{"formula": "Li5V3Te7O30", "sg": "P1, #1", "xc": "r²SCAN+U", "ρ_calc [g cm⁻³]": 4.84, "energy above the convex hull of competing phases [meV/atom]": 30}
{"formula": "CrN", "sg": "P6_3mc, #186", "experimental value": "CrN (Pnma): bulk modulus 262 GPa (powder, 295 K, synchrotron XRD in a diamond-anvil cell)", "xc": "PBE", "compression modulus [GPa]": 284}
{"formula": "Nd2AlO3N", "sg": "I4mm, #107", "xc": "r2SCAN", "E_f [eV atom⁻¹]": -3.0}
{"formula": "TlMgBr3", "sg": "P6_3/mmc, #194", "xc": "r2SCAN", "ρ_calc [g cm⁻³]": 5.14, "energy above the convex hull of competing phases [meV/atom]": 35, "atomization energy per atom [eV atom⁻¹]": 2.96}
{"formula": "LiAg3ZnAl", "sg": "I4/mmm", "xc": "r2SCAN", "shear modulus [GPa]": 32, "modulus of elasticity in tension [GPa]": 85}
{"formula": "La2Mn2O2S3", "sg": "I-4m2", "xc": "r2SCAN", "ρ_calc [g cm⁻³]": 4.73, "energy above the convex hull of competing phases [meV/atom]": 20, "atomization energy per atom [eV atom⁻¹]": 5.61}
{"formula": "KLi2As", "sg": "R-3m", "xc": "r²SCAN+rVV10", "E_f [eV atom⁻¹]": -0.7}
{"formula": "SiP", "sg": "R-3m, #166", "experimental value": "SiP (Cmc21): band gap 1.71 eV", "xc": "HSE06", "calculated VBM–CBM gap [eV]": 1.1}
{"formula": "Gd2CoAl3", "sg": "P6_3/mmc, #194", "xc": "r2SCAN", "mean atomic volume [Å3/atom]": 19}
{"formula": "HfAsPS2", "sg": "R3m, #160", "xc": "HSE06", "calculated VBM–CBM gap [eV]": 0.3}
{"formula": "YRuGe", "sg": "Pnma", "xc": "r2SCAN", "ρ_calc [g cm⁻³]": 7.80, "atomization energy per atom [eV atom⁻¹]": 5.53, "DOS(EF) [per eV per atom]": 0.77}
{"formula": "Ni2AlSi", "sg": "P4/mmm, #123", "xc": "the RPA on formation and cohesion (on PBEsol's orbitals)", "ACFDT-RPA formation energy [eV atom⁻¹]": -0.44}